Co2Zr [Fd-3m]
functional: LDA (VWN)
electronic DOS in a window of about ±0.2 eV centered on the Fermi energy: 1.229 states/eV per atom

GeSi14Sn [P-42m], -4.5% uniaxial deformation along [100]
functional: GFN1-xTB (tight binding)
energy difference ΔE with respect to the unstrained lattice: 11.45 meV/atom
axial stress under uniaxial loading (tensile positive): -3.439 GPa

3R-MoS2 [R3m], +1.5% shear strain between [0001] and [11-20]
functional: GFN1-xTB (tight binding)
remark: doubtful: it relaxed to a cell whose proportions differ from the given one's by over 8%
hole conductivity effective mass (directional harmonic mean): 0.991 m0
energy difference ΔE with respect to the unstrained lattice: 0.115 meV/atom
shear stress component: 0.134 GPa
expt.: unstrained MoS2 (2H, P63/mmc): hole mass = 0.8 m_e (in the basal plane, 20 K, ARPES)

O9Pb3Ti2Zr [Pm], +2.25% biaxial strain in (001), no Poisson relaxation
functional: optB88-vdW
calculated bandgap energy: 2.1 eV

Al3Ga3N5Sb [P3m1]
functional: PET-OMat-S (machine-learned potential)
lowest ω_opt(Γ) (< 0 if imaginary): 17.49 cm-1

CdO6Sn5 [Pmm2], ε_biax = -3% in the (001) plane
functional: PBE+D3(BJ)
lattice parameter along the a axis: 3.732 Å
b-axis lattice constant: 11.09 Å
cell length c: 4.736 Å
D_calc: 6.794 g/cm³
mean NN distance: 2.164 Å
distance from oxygen to the closest atom in its first coordination shell: 2.125 Å

NbO6Zr2 [P-3m1]
functional: WC
electronic DOS in a window of about ±0.2 eV centered on the Fermi energy: 0.660 states/eV per atom

CoPd2Si6 [I4/mmm]
functional: PET-OMat-S (machine-learned potential)
remark: without LO-TO splitting
highest Γ-point phonon frequency: 364 cm-1